With HSE06, we obtain for barium tin oxide (Ba₂SnO₄) (space group Pbam) a calculated band gap of 3.58 eV.

With PBEsol, we obtain for BaMg3Te4 (space group P63/mmc) a minimum optical phonon frequency ω_min at the Γ point (imaginary modes negative) of 25.77 cm^-1, a relative permittivity εr (electronic contribution, averaged over directions) of 8.610 and a direction-averaged n(0) of 2.934.

Calculations on SnCdAg₂Te₃Se (space group Cm) with PET-MAD-S 1.6 (machine-learned potential) yield a G_VRH of 11.63 GPa, a modulus of elasticity (Hill average) of 31.92 GPa, a Poisson's ratio (Hill) of 0.373, a longitudinal sound velocity vl (polycrystalline) of 3.138 km s⁻¹, a S-wave velocity of the polycrystalline material of 1.413 km s⁻¹ and a Debye temperature from elastic constants of 148.9 K.

As measured, ZnTe (F-43m) has a band gap of 2.26 eV. Calculations on zinc telluride (ZnTe) (space group P6₃/mmc) with HSE12 yield a calculated band gap of 0.00 eV.